Calculated properties

Calculations on orthorhombic SnPbGeSi in I212121 with r2SCAN meta-GGA yield an average DOS within approximately ±0.4 eV of the Fermi level of 0.102 states/eV per atom and an energy relative to the composition-weighted average of Sn2GeSi and Pb2GeSi in their I212121 forms of -0.568 meV per atom.

With r²SCAN+rVV10, we obtain for trigonal Sn2Mo2SSe7 in P3m1 an average DOS within approximately ±0.4 eV of the Fermi level of 0.221 states/eV per atom.

With r²SCAN+D3(BJ), we obtain for tetragonal HfGeSe4 in I41/a an average DOS within approximately ±0.4 eV of the Fermi level of 0.230 states/eV per atom.

With AM05, we obtain for hexagonal tantalum diboride an average DOS within approximately ±0.4 eV of the Fermi level of 0.327 states/eV per atom, a free-carrier plasma energy averaged over all directions of 9.284 eV, a Drude ħω_p (ab-plane component) of 9.131 eV, a Drude plasma frequency for light polarized along c of 9.583 eV, a ρ × λ (directional average) of 5.649 10⁻¹⁶ Ω m² and a basal-plane ρλ of 5.784 10⁻¹⁶ Ω m².

With r²SCAN+SOC, we obtain for monoclinic BaSr3Cu4Sb4 in C2/m an average DOS within approximately ±0.4 eV of the Fermi level of 0.172 states/eV per atom.

With DFT (PBEsol), we obtain for L10 ZnPt (at the lattice parameters of MnPt) an average DOS within approximately ±0.4 eV of the Fermi level of 0.260 states/eV per atom and a largest normal-mode wavenumber at the simulation cell's Brillouin-zone center of 202.6 cm^-1.

Calculations on bcc tantalum metal with DFT (PBEsol) yield an average DOS within approximately ±0.4 eV of the Fermi level of 1.327 states/eV per atom, a free-carrier plasma energy averaged over all directions of 9.091 eV and a ρ × λ (directional average) of 4.126 10⁻¹⁶ Ω m². In the lab, it shows a plasma energy of 7.2 eV (295 K, Drude fit).

Calculations on cubic SiC2As4 in Pn-3m with r²SCAN+SOC yield an average DOS within approximately ±0.4 eV of the Fermi level of 0.765 states/eV per atom.